Crystal & Symmetry & Case & experimental value & Theory & Remark & Result \\
\hline
Sn8HgAu & C222 & - & - & DFT (PBE) & doubtful & electronic DOS g(EF) 0.334 states/eV per atom \\
NbKH3 & Pm-3m & +1% biaxial strain in the (111) plane & - & PET-OMAD-S (machine-learned potential) & without LO-TO splitting & maximum zone-center phonon frequency (no LO-TO splitting) 1373 cm^-1 \\
MoNbN2 & P-6m2 & - & - & DFT (PBEsol) & - & E_form -0.8 eV per atom \\
Zr2SSe3 & - & sheet & - & DFT (r2SCAN) & - & CBM depth below vacuum 5.1 eV \\
Sn2AlTaO6 & P4/mmm & - & - & DFT (LDA) & - & E_form -2.5 eV per atom \\
NiFeB & Ima2 & +2.4% uniaxial strain along [010] & - & DFT (LDA) & - & magnetic moment per atom 0.8 μB per atom \\
Ni3BiF12 & Im-3m & - & - & PBE+U & - & average volume per atom 16 Å^3/atom \\
MoWO6 & P4mm & - & - & rSCAN & doubtful & conduction-band effective mass 0.25 m₀ \\
InGa5P3As3 & P3m1 & at 1.5 GPa & - & DFT (r2SCAN) & - & average volume per atom 22 Å^3/atom \\
Hg4STe2Se & Pmm2 & - & - & DFT (LDA) & - & theoretical Eg 0.0 eV \\
Al2LuLaO6 & I-42m & - & - & DFT (r2SCAN) & - & E_form -3.6 eV per atom \\
PbZn5S6 & P3m1 & - & - & DFT (PBE) & - & conduction-band effective mass 0.98 m₀ \\
Cs2KYCl6 & Fm-3m & - & - & GLLB-SC & doubtful & hole effective mass (harmonic mean over directions) 2.819 m₀ \\
ScNiZn2 & Fm-3m & - & - & DFT (r2SCAN) & - & theoretical Eg 0.0 eV \\
rock-salt MgTe & - & - & MgTe (F-43m): band gap = 3.5 eV (quoted in the Experimental column of Table 1) & DFT (PBE) & - & theoretical Eg (direct) 2.084 eV \\
Ge3Si3N8 & Pm & +2% uniaxial strain along [001] & - & MACE-MPA-0 (machine-learned potential) & - & E(ε) − E(0) 3.565 meV atom⁻¹; tension-positive uniaxial stress 4.944 GPa \\
cristobalite-type BAsO4 & - & -0.75% biaxial strain in the (110) plane & - & DFT (PBE) & - & theoretical Eg (direct) 5.077 eV \\
NbTe2 & - & 2D sheet, on the lattice of VTe2 & - & DFT (PBEsol) & - & average nearest-neighbour interatomic distance 2.775 Å; thickness excluding van der Waals radii 3.802 Å; average Nb-site bond length (6 nearest neighbors) 2.775 Å \\
Ga5InN6 & P3m1 & +3% biaxial strain in the (0001) plane, other dimensions held & - & DFT (r2SCAN) & - & average nearest-neighbour interatomic distance 1.985 Å; distance from indium to the closest atom in its first coordination shell 2.106 Å; distance from In to its farthest first-shell neighbor 2.211 Å \\
PdTiZr2Si4 & Pm & +1.2% biaxial strain in the (010) plane & - & DFT (r2SCAN) & - & theoretical Eg 0.0 eV \\
Al3PAs2 & Cc & - & - & DFT (PBEsol) & - & E_form -0.5 eV per atom \\
TiSiC2 & R3m & - & - & DFT (r2SCAN) & - & bulk modulus K 191 GPa \\
MgZn6O7 & R3m & - & - & rigid-ion Morse (force field) & without LO-TO splitting & maximum zone-center phonon frequency (no LO-TO splitting) 702 cm^-1 \\
Pt2GeSi & Pmc21 & +0.75% uniaxial strain along [010] & - & DFT (LDA) & - & electronic density of states near the Fermi level (within about 0.4 eV) 0.257 states/eV per atom; E(ε) − E(0) 0.345 meV atom⁻¹; tension-positive uniaxial stress 1.297 GPa \\
PdPtSi2 & Pmn21 & +1.5% uniaxial strain along [010] & - & DFT (PBEsol) & - & electronic density of states near the Fermi level (within about 0.2 eV) 0.236 states/eV per atom; E(ε) − E(0) 1.785 meV atom⁻¹; tension-positive uniaxial stress 2.598 GPa \\
Pt2NiGe2 & Amm2 & at 2.5 GPa & - & DFT (PBEsol) & - & electronic density of states near the Fermi level (within about 0.2 eV) 0.414 states/eV per atom \\
CrCl3 & - & sheet, on the lattice of CrBr3 & - & SCAN & - & ionization potential 7.8 eV \\
NdLaO3 & P3m1 & - & - & rSCAN & - & maximum spin magnetic moment on a single atom 2.648 μ_B \\
Al3P2As & P3m1 & - & - & DFT (PBEsol) & - & hole effective mass (harmonic mean over directions) 0.307 m₀; Voigt–Reuss–Hill shear modulus 43.60 GPa; polycrystalline Young's modulus (Hill) 111.0 GPa; stiffness matrix element C11 148.5 GPa; stiffness matrix element C12 52.96 GPa \\
RuNiSi2 & P21 & - & - & DFT (PBE) & doubtful: it includes the strain energy of another functional's geometry & E_form -0.5 eV per atom \\
SnCu3Ag3Sb & Pmm2 & - & - & PET-OMAD-S (machine-learned potential) & without LO-TO splitting & maximum zone-center phonon frequency (no LO-TO splitting) 190 cm^-1 \\
ZnCdO2 & P4/mmm & - & - & DFT (PBE) & doubtful & electronic density of states near the Fermi level (within about 0.2 eV) 0.046 states/eV per atom \\